First-principles data

Cs2KAt3 in P-3m1 was studied in PET-MAD-S 1.6 (machine-learned potential) (remark: doubtful: it relaxed to a cell whose proportions differ from the given one's by over 8%), where its isotropic shear modulus μ (Hill approximation) equals 2.86 GPa, its E_VRH equals 7.65 GPa, its C11 equals 10.75 GPa, its C12 equals 4.34 GPa, its C13 equals 7.80 GPa and its C33 equals 13.38 GPa.

Within DFT (PBEsol), LuY₂K₃Te₆ in #12 is found to have a static k value of 13.3.

Ga₇N₂P₂As₃ in #160 was studied in r2SCAN meta-GGA, where its computed electronic band gap equals 0.00 eV.

Within r2SCAN+D3(BJ), rutile GeO2 in P42/mnm (-2% uniaxial strain along [110]) is found to have a mean atomic volume of 9.1 Å³ per atom. Experiment gives unstrained GeO2 (P42/mnm) a volume of 9.22 Å³/atom (diffraction).

Within HSE06 hybrid DFT, Ga₂ZrLuLa in #119 (at 4 GPa) is found to have a mean atomic volume of 23.9 Å³ per atom.

Within DFT (PBEsol), Ge₂Si in #119 (remark: without LO-TO splitting) is found to have a top zone-centre optical mode of 398 1/cm.

Within HSE06+BSE, TaNaN₂ in #122 is found to have an exciton binding energy (lowest direct state) of 0.381 eV, a first bright exciton energy EX of 3.476 eV and a refractive index at 589 nm including excitonic effects of 2.581.

SnNaI₃ in #36 was studied in MGGAC, where its hole eff. mass (directional harmonic avg.) equals 1.125 m0.